Task: estimate the r2SCAN0 result for Al substituting for Be in α-quartz BeF2 (space group P3121) (1 in 9).
Answer: computed widest gap near the Fermi level 6.601 eV, computed gap between filled and empty levels 3.550 eV, net spin moment of the cell 1 μB and largest spin moment on one atom 0.252 μB

Q: What does DFT-LDA give for nitrogen at the carbon position (N_C) in hexagonal Al₂CO (space group No. 187) (sublattice concentration 1/8)?
A: The computed widest gap near the Fermi level is 1.804 eV and the computed gap between filled and empty levels is 0.000 eV.

In the lab, CdZnSe2 (alloy, F-43m) shows a band gap of 2.1 eV (experimental value quoted from Adachi's 2009 compilation).
Q: What does DFT-LDA give for CdZnSe2 (space group P3m1)?
A: The computed widest gap near the Fermi level is 0.612 eV and the computed gap between filled and empty levels is 0.612 eV.

Experimentally, undoped SnO2 (P42/mnm) has a band gap of 3.6 eV (bulk).
Q: What does r2SCAN meta-GGA give for a neutral Sn vacancy in rutile SnO2 (space group P42/mnm) (24-atom cell)?
A: The computed widest gap near the Fermi level is 0.977 eV and the computed gap between filled and empty levels is 0.000 eV.

Experimentally, YTaO4 (P2/c) has an optical gap of 5.1 eV (at an unstated temperature, from absorption and luminescence, on a powder).
Task: estimate the RPBE result for monoclinic YTaO₄ (space group No. 4).
Answer: computed widest gap near the Fermi level 3.139 eV and computed gap between filled and empty levels 3.139 eV

In experiments on unstrained SnS2 (CdI2 type, P-3m1), the band gap is 2.22 eV (single crystal, 300 K, indirect, allowed transitions, optical absorption).
Task: estimate the HSE06@PBE result for 1T-SnS₂ (biaxially strained by +1.6% in the (0001) plane).
Answer: computed widest gap near the Fermi level 1.884 eV and computed gap between filled and empty levels 1.884 eV

Task: estimate the HSE06 hybrid DFT result for monoclinic SrLa₂S₂Se₂ (space group No. 9).
Answer: computed widest gap near the Fermi level 2.828 eV and computed gap between filled and empty levels 2.828 eV

Task: estimate the DFT (PBEsol) result for tantalum at the tin position (Ta_Sn) in tetragonal ordered Sn₀.₅Ge₀.₅O₂ (space group No. 113) (sublattice concentration 1/4).
Answer: computed widest gap near the Fermi level 1.278 eV and computed gap between filled and empty levels 0.000 eV

Task: estimate the HSE06 hybrid DFT result for the neutral lithium vacancy (V_Li) (4-fold site) in tetragonal LiH₂N (32-atom host supercell).
Answer: computed widest gap near the Fermi level 3.953 eV, computed gap between filled and empty levels 0.000 eV, net spin moment of the cell 1 μB and largest spin moment on one atom 0.177 μB

Task: estimate the DFT-LDA result for trigonal K₂NaCl₃ (space group No. 164) ((0001) biaxial strain ε = -1.2% (a {111} plane of the underlying cubic structure)).
Answer: computed widest gap near the Fermi level 4.690 eV and computed gap between filled and empty levels 4.690 eV

Q: What does DFT (PBEsol) give for arsenic at the sulfur position (As_S) in orthorhombic ordered Cd₀.₅Mg₀.₅S₀.₅Se₀.₅ (space group No. 25) (sublattice concentration 1/8)?
A: The computed widest gap near the Fermi level is 0.912 eV and the computed gap between filled and empty levels is 0.181 eV.

When undoped AlN (adamantine, P63mc) is measured, the band gap is 6.2 eV (300 K).
Task: estimate the mBJ result for a neutral H interstitial in wurtzite AlN (space group P63mc) (36-atom cell) (remark: doubtful).
Answer: computed widest gap near the Fermi level 2.728 eV

Measurements on In0.5Ga1.5O3 (alloy) find a band gap of 4.55 eV (PLD film).
Task: estimate the PBEsol+D3 result for the neutral oxygen vacancy (V_O) (site 2 of 6) in monoclinic ordered In₀.₅Ga₁.₅O₃ (space group No. 8) (30-atom host supercell).
Answer: computed widest gap near the Fermi level 1.641 eV and computed gap between filled and empty levels 1.641 eV

Q: What does HSEsol give for rhombohedral ordered Na₀.₅Li₀.₅NbO₃ (space group No. 146)?
A: The computed widest gap near the Fermi level is 4.697 eV and the computed gap between filled and empty levels is 4.697 eV.

Q: What does HSE06@PBE give for neutral antisite selenium on the palladium sublattice (Se_Pd) in monoclinic PtPdSe₂S₂ (space group No. 14) (24-atom host supercell)?
A: The computed widest gap near the Fermi level is 0.828 eV and the computed gap between filled and empty levels is 0.828 eV.

As measured, undoped CsBe2BO3F2 (R32) has an optical gap of 8.23 eV (UV absorption edge).
Task: estimate the r2SCAN+D3(BJ) result for nitrogen at the oxygen position (N_O) in rhombohedral CsBe₂BO₃F₂ (space group No. 155) (sublattice concentration 1/12).
Answer: computed widest gap near the Fermi level 3.734 eV and computed gap between filled and empty levels 2.369 eV